YAg8 in I4/mmm, (110) slab, 18.6 Å film; rev-vdW-DF2 (remark: doubtful: it includes the strain energy of another functional's geometry); surface energy γ 1.0 J/m2
ScInTe3 in Cc, As at the Te position (next to 1 In and 2 Sc), 1 in 18; LDA (remark: doubtful: it includes the strain energy of another functional's geometry); substitutional energy 1.2 eV
Ni5In in Cmmm; PET-OMat-S (machine-learned potential) (remark: without LO-TO splitting); highest Γ-point phonon frequency 259 1/cm
D022 VPt3 in I4/mmm, Ir at the vanadium position, 20% Ir; GAM; DOS near EF (about ±0.4 eV) 1.003 states/eV per atom; near-EF spin polarization 30.21 %; net spin magnetic moment per cell 2.879 μ_B; largest atomic spin magnetic moment 1.071 μ_B
LaV6Sn6 in P6/mmm; SevenNet-l3i5 (machine-learned potential); formation enthalpy -0.2 eV/atom
elpasolite-type K2LiFeF6 in Fm-3m, O at the F position, 1 in 24; PBEsol+U; theoretical maximum gap around the Fermi energy 1.849 eV; theoretical gap between the highest occupied and lowest unoccupied levels 1.849 eV
TbB6 in Pm-3m, La substituting for Tb, 1 in 4; optPBE-vdW; DOS near EF (about ±0.4 eV) 0.604 states/eV per atom; near-EF spin polarization -82.20 %; net spin magnetic moment per cell 16.42 μ_B; largest atomic spin magnetic moment 5.443 μ_B
TiVRhGa in F-43m, (110) slab, 10.8 Å film; r2SCAN+D3(BJ)-ATM; DOS near EF (about ±0.2 eV) 0.310 states/eV per atom; near-EF spin polarization 63.93 %; largest atomic spin magnetic moment 2.422 μ_B
GaPbIO6 in P312; MACE-MPA-0 (machine-learned potential); incompressibility 82 GPa
CsCl-type CaPd in Pm-3m; LDA (VWN) (remark: doubtful); average vF 6.313 10⁵ m/s
Ga2Al6As5Sb3 in Cm, neutral Sb on the As site (site 4 of 5), 48-atom cell, from the pure elements; r2SCAN; E_f 0.7 eV
TiPdGe in P31m, Si at the Pd position, 1 in 9; r2SCAN+SOC; DOS near EF (about ±0.4 eV) 0.637 states/eV per atom
HfTiPd4O12 in C2/m; SG4; atomic volume 11 Å3/atom
La2ZnAg7 in Amm2; r2SCAN; theoretical band gap 0.0 eV
InAlPAs in P-4m2; HSE06; theoretical maximum gap around the Fermi energy 2.033 eV; theoretical gap between the highest occupied and lowest unoccupied levels 2.033 eV
3R-NbSe2 in R3m, Cl at the Se position (site 1 of 2), 1 in 32; r2SCAN+D3(BJ) (remark: doubtful: the cells may differ in a second way, such as a distortion that only some of them made, so their differences needn't come from the stated change); substitutional energy -1.3 eV
2H-CrS2 in P63/mmc, Al substituting for Cr, 1 in 8; TASK (remark: doubtful: the moment doesn't fit the electron count, so bands are partly filled on this k-mesh); theoretical gap between the highest occupied and lowest unoccupied levels 0.000 eV
Sr2Au4Ga3Ge in C222; PBEsol (remark: doubtful: it relaxed to a cell whose proportions differ from the given one's by over 8%); DOS near EF (about ±0.4 eV) 0.413 states/eV per atom
NbW2Mo, film with its surfaces parallel to the (010) planes, about 9 Å thick (on the ordered crystal's own axes); HSE06; WF 4.6 eV
AgZn2MnS4 in I-42m; vdW-DF-C09; DOS near EF (about ±0.4 eV) 0.292 states/eV per atom; near-EF spin polarization 98.03 %; largest atomic spin magnetic moment 3.813 μ_B
MnNi2Zn in Fm-3m, (110) slab, 4.0 Å film; PBEsol (remark: doubtful); near-EF spin polarization -14.33 %
ordered Cs2S0.5Se0.5 in R-3m, neutral S monovacancy, 24-atom cell, from the pure elements; SevenNet-l3i5 (machine-learned potential); E_f 1.8 eV
HCrO2 in Pc, Mn at the Cr position, 1 in 12; PBEsol; a 2.870 Å; unit cell dimension b 4.328 Å; length of lattice vector c 5.650 Å; ⟨d⟩ from the doped site to its 6 NNs 2.001 Å; relative change in volume per atom 0.338 %
Hf4Zr3N7 in C2/m, neutral N vacancy (site 2 of 4), 42-atom cell, from the pure elements; PBEsol; E_f 3.4 eV
Ti5CuNi2 in I4/mmm; PBEsol (remark: doubtful: the average over energy may be far from the value at the Fermi level itself, and can even change the other way); DOS near EF (about ±0.4 eV) 1.490 states/eV per atom
TiVRuSn in F-43m, (110) slab, 6.7 Å film; r2SCAN; surface energy γ 2.0 J/m2
TaWCr2 in P4/mmm, neutral Ta monovacancy, 32-atom cell, from the pure elements; HSE06 (remark: doubtful: it includes the strain energy of another functional's geometry); E_f 5.5 eV
In5Sn6 in C2/m, (100) slab, 9.1 Å film; PBEsol; average nearest-neighbor distance ⟨dNN⟩ 3.059 Å; film thickness measured between the outermost atomic centers 8.160 Å; smallest interatomic separation 2.961 Å
TaV2Fe3 in P4/mmm, neutral Ta monovacancy, 24-atom cell, from the pure elements; AM05 (remark: doubtful: it includes the strain energy of another functional's geometry); E_f 4.0 eV
ZnCN2 in I-42d; HSE06; theoretical maximum gap around the Fermi energy 4.854 eV; theoretical gap between the highest occupied and lowest unoccupied levels 4.854 eV [experiment: band gap = 4.32 eV (indirect gap)]
Ra2IrNiO6 in Fm-3m, neutral Ni self-interstitial, 30-atom cell; r2SCAN+rVV10; net spin magnetic moment per cell 13 μ_B; largest atomic spin magnetic moment 1.736 μ_B
rock-salt TiC in Fm-3m, As substituting for Ti, 1 in 16; PET-MAD-S 1.6 (machine-learned potential); substitutional energy 6.4 eV